| compound | space group | system | functional | volume [Å³/atom] | experiment |
|---|---|---|---|---|---|
| zinc-blende AlAs | - | - | vdW-DF3-opt1 | 23.0 | volume 22.67 Å³/atom (diffraction) |
| Sr2Ca2Mg2AsP3 | Cm | - | r2SCAN+D3(BJ) | 24.7 | - |
| orthorhombic MnPd₂PtO₆ | #65 | (001) in-plane biaxial strain of +0.75% | MACE-MPA-0 (machine-learned potential) | 11.8 | - |
| trigonal HfNb₃S₆Te₂ | #156 | - | r2SCAN+D3(BJ) | 21.9 | - |
| CoGe | P6/mmm | - | r2SCAN-L | 13.7 | - |
| ZnAl₂O₄ spinel | - | uniaxially strained by -1.5% along [110] | LDA | 9.2 | unstrained ZnAl2O4 (Fd-3m): volume 9.46 Å³/atom (diffraction) |
| rhombohedral Al₅P₃BiSb | #160 | - | r2SCAN | 24.3 | - |
| La2RhSe | R-3m | - | r2SCAN+SOC | 27.8 | - |
| tetragonal ScPtCo₂ | #123 | P = 10 GPa | r2SCAN | 13.4 | - |
| monoclinic Al₆AsPS₄ | #12 | - | r2SCAN | 17.1 | - |
| CsRbBr2F2 | I4mm | at 3 GPa | LDA | 24.3 | - |
| rhombohedral InGa₅Sb₆ | #146 | (0001) in-plane biaxial strain of +2% | HSE06 | 30.8 | - |
| cubic IrPtCuAl | #216 | - | PBEsol | 13.3 | - |
| trigonal Zr₃S₄Te₂ | #164 | (0001) in-plane biaxial strain of +0.5% | LDA | 23.5 | - |
| rhombohedral ordered Cd₀.₅Zn₀.₅In₂O₄ | #160 | - | Hartree-Fock | 13.2 | - |
| HfPdCuIn | F-43m | +4.5% biaxial strain in the (110) plane | r2SCAN-L | 17.8 | - |